DFT results

Calculations on Bi<sub>Ca</sub> in NaCl-type calcium selenide (1 out of 16) with r2SCAN (remark: doubtful: the moment doesn't fit the electron count, so bands are partly filled on this k-mesh) yield a total spin magnetic moment of the cell of 0.775 Bohr magnetons and a largest single-site spin moment (m<sub>max</sub>) of 0.278 Bohr magnetons.

Calculations on Sn<sub>2</sub>WMoS<sub>8</sub> (space group Pmm2) with optB88-vdW yield a near-Fermi-level density of states (DOS, window half-width ≈ 0.4 eV) of 0.372 states/eV per atom.

With PBE+D3(BJ), we obtain for Nb<sub>3</sub>SnS<sub>8</sub> (space group Imm2) (remark: doubtful) a near-Fermi-level density of states (DOS, window half-width ≈ 0.4 eV) of 0.572 states/eV per atom.

With PBEsol, we obtain for MnFeCo<sub>2</sub>Ni<sub>4</sub> (space group Pmm2) a near-Fermi-level density of states (DOS, window half-width ≈ 0.4 eV) of 1.023 states/eV per atom, a spin polarization ratio near the Fermi energy of -10.63 % and a largest single-site spin moment (m<sub>max</sub>) of 2.908 Bohr magnetons.

With PET-OMAD-S (machine-learned potential), we obtain for Ga<sub>Mg</sub> in fcc magnesium (1 out of 27) a ΔE<sub>sub</sub> of -0.22 eV.

With PBE, we obtain for CdZnTe<sub>2</sub> (space group P3m1) a calculated VBM–CBM gap of 0.61 eV.

Calculations on the AgCuCl<sub>2</sub> (11-20) surface (space group P3m1) (3.9 Å thick) with PBE yield an ionization potential of 5.13 eV.

Calculations on Zr substituting for In in wurtzite InN (space group P63mc) (1 in 18) with SevenNet-0 (machine-learned potential) yield a ΔE<sub>sub</sub> of -3.14 eV.

Calculations on the zinc-blende aluminum antimonide (110) surface (8.8 Å thick) with SCAN yield an ionization potential of 5.09 eV. In experiments on the (110) surface of AlSb (F-43m), the ionisation energy is 5.22 eV (single crystal, (110) face, 2e+17 carriers per cm³, 300 K, p-type, photoemission threshold).

Calculations on Hg<sub>3</sub>Mg<sub>3</sub>Se<sub>4</sub>S<sub>2</sub> (space group Cm) with r2SCAN (remark: doubtful: it includes the strain energy of another functional's geometry) yield a formation energy per atom of -0.86 eV atom⁻¹.

With r2SCAN, we obtain for the zinc-blende cadmium telluride (110) surface (space group F-43m) (4.6 Å thick) a calculated E<sub>g</sub>^dir of 2.404 eV. Measurements on bulk CdTe (F-43m) find a band gap of 1.5 eV (bulk).

Calculations on Cd6SSe5 (space group R3) with r2SCAN yield a cell parameter a of 7.465 Å and a c lattice constant of 21.07 Å.

With PBE+U, we obtain for the Mg<sub>3</sub>Zn<sub>2</sub>O<sub>5</sub> (100) surface (space group C2/m) (12.9 Å thick) (remark: doubtful: it includes the strain energy of another functional's geometry) a surface energy σ of 2.55 J/m².

With PW91, we obtain for the (100) surface of Co2GeSi (space group P21) (9.1 Å film) an electron work function of 4.41 eV.

With PBEsol, we obtain for half-Heusler MgCuSn a formation energy per atom of -0.21 eV atom⁻¹.

With SevenNet-0 (machine-learned potential), we obtain for In (space group I4/mmm) (remark: doubtful: it relaxed to a cell whose proportions differ from the given one's by over 8%) a volume of 27.7 Å³ per atom. Measurements on it find a volume of 26.14 Å³/atom (diffraction).

Calculations on Cd<sub>Mg</sub> in Li<sub>2</sub>Mg (space group Cmcm) (1 out of 12) with PBEsol (remark: doubtful: it includes the strain energy of another functional's geometry) yield a ΔE<sub>sub</sub> of -0.55 eV.

With LDA, we obtain for the (101) surface of Zr2Si (space group I4/mcm) (4.1 Å film) a near-Fermi-level density of states (DOS, window half-width ≈ 0.2 eV) of 1.064 states/eV per atom.

With HSE06, we obtain for Cd<sub>Al</sub> in zinc-blende aluminum arsenide (space group F-43m) (1 out of 27) (remark: doubtful) a total spin magnetic moment of the cell of 1 Bohr magnetons.

With MACE-MPA-0+D3(BJ) (machine-learned potential), we obtain for W<sub>2</sub>MoS<sub>5</sub>Se (space group Cm) a volume of 18.1 Å³ per atom.

Calculations on a (11-20)-oriented surface of dicalcium nitride (Ca<sub>2</sub>N) (space group R-3m) (3.6 Å thick) with PBEsol yield a surface energy σ of 0.67 J/m².

Calculations on the MgTiB<sub>4</sub> (11-20) surface (space group P6/mmm) (9.0 Å thick) with PET-MAD-S 1.6 (machine-learned potential) yield a surface energy σ of 3.24 J/m².

With PBE, we obtain for Al<sub>6</sub>PN<sub>2</sub>As<sub>3</sub> (space group P31m) a longitudinal wave velocity of the polycrystalline aggregate of 6.735 km/s, a transverse elastic wave velocity in the polycrystal of 3.768 km/s and a Debye characteristic temperature from elastic data of 477.2 K.

Calculations on a sheet of CrPS4 (space group C2/m) (2 layers) with rev-vdW-DF2 yield a reciprocal of the direction-averaged inverse hole effective mass of 1.026 mₑ and a largest single-site spin moment (m<sub>max</sub>) of 2.777 Bohr magnetons.